DFT results

BiZnO2I (space group P4mm); r2SCAN+D4; volume 20 Å^3/atom
ZnTi₂B₂ (space group Cmmm, #65); DFT-PBE; net spin moment 0.0 μB/atom
Mn<sub>3</sub>B<sub>10</sub> (space group C2/m); DFT-PBEsol; volume 7 Å^3/atom
La<sub>3</sub>SiBi<sub>2</sub> (space group Cmcm); DFT-r2SCAN; maximum atomic magnetic moment μ<sub>max</sub> 0.13 μ_B; μ<sub>0M</sub> 0.03 T; magnitude of the spin polarisation P at the Fermi energy 4 %; E(lowest non-FM order) − E(FM) 7.4 meV per magnetic atom
PdCl<sub>2</sub> (space group C2/m); r2SCAN+rVV10; mass per unit volume 4.31 g/cm^3; formation energy with respect to competing phases 41 meV/atom; atomisation energy per atom 3.03 eV/atom; vs experiment: PdCl2 (phase not stated): cohesive energy = 2.83 eV per atom (heats of formation); PdCl2 (rhombic, Pnnm): density = 4 g/cm³
vacancy-ordered double perovskite Cs<sub>2</sub>SnCl<sub>6</sub>; DFT-PBE; volume 35 Å^3/atom; vs experiment: volume = 30.78 Å³/atom (diffraction)
RaS·8H<sub>2</sub>O (space group P2); r2SCAN+rVV10; volume 9 Å^3/atom
MnFe<sub>5</sub>As<sub>3</sub> (space group Amm2); DFT-PBE; net spin moment 1.2 μB/atom
SrPtAl (space group Pnma); DFT-r2SCAN; mass per unit volume 7.54 g/cm^3; atomisation energy per atom 4.58 eV/atom; N(E<sub>F</sub>) 0.48 per eV per atom
URhAl (space group P-62m); DFT-r2SCAN; E<sub>f</sub> -0.7 eV/atom
Ca2MnGe2 (space group Cmcm); DFT-PBE; mass per unit volume 4.12 g/cm^3; formation energy with respect to competing phases 38 meV/atom; atomisation energy per atom 3.53 eV/atom; N(E<sub>F</sub>) 0.45 per eV per atom
Na<sub>2</sub>SbAsSe<sub>4</sub> (space group P1); DFT-HSE06; theoretical direct gap E<sub>g</sub>^dir 1.67 eV
BaZrSe<sub>3</sub> (space group R-3); r2SCAN+rVV10; net spin moment 0.0 μB/atom
β-Ag<sub>2</sub>CdI<sub>4</sub> (space group I-4); DFT-PBE; E<sub>f</sub> -0.4 eV/atom
KAuTe (space group P-6m2); DFT-r2SCAN; mass per unit volume 6.36 g/cm^3; formation energy with respect to competing phases 8 meV/atom; N(E<sub>F</sub>) 0.03 per eV per atom
WReCo<sub>3</sub>Ni<sub>3</sub> (space group P-6m2); DFT-r2SCAN; maximum atomic magnetic moment μ<sub>max</sub> 1.40 μ_B; μ<sub>0M</sub> 0.00 T; magnitude of the spin polarisation P at the Fermi energy 0.0 %; E(lowest non-FM order) − E(FM) -51 meV per magnetic atom
Ge<sub>2</sub>AsTe (space group R-3m); r2SCAN+rVV10; mass per unit volume 5.68 g/cm^3; formation energy with respect to competing phases 38 meV/atom; atomisation energy per atom 3.45 eV/atom; N(E<sub>F</sub>) 0.09 per eV per atom
TlMo2F7 (space group Fm-3m); r2SCAN+U; maximum atomic magnetic moment μ<sub>max</sub> 1.76 μ_B; μ<sub>0M</sub> 0.00 T; E(lowest non-FM order) − E(FM) -87 meV per magnetic atom
K<sub>2</sub>NaGaAs<sub>2</sub> (space group Ibam); r2SCAN+rVV10; E<sub>f</sub> -0.6 eV/atom
YAgTe<sub>2</sub> (space group P-3m1); DFT-HSE06; theoretical direct gap E<sub>g</sub>^dir 1.81 eV
NaScSe<sub>2</sub> (space group Fd-3m); DD-r2SCANH with spin-orbit coupling; E<sub>g</sub>^dir − E<sub>g</sub> (DD-r2SCANH) 0.00 eV
Fe<sub>3</sub>(HPO<sub>4</sub>)<sub>2</sub>(OH)<sub>5</sub>·H<sub>2</sub>O (space group P1); r2SCAN+rVV10; net spin moment 0.2 μB/atom
Ba<sub>4</sub>Bi<sub>2</sub>Te (space group I-42d), NSP calculation; DFT-r2SCAN; mass per unit volume 6.05 g/cm^3; atomisation energy per atom 3.62 eV/atom
K<sub>2</sub>NaIF<sub>2</sub> (space group P4/mmm); DFT-r2SCAN; net spin moment 0.0 μB/atom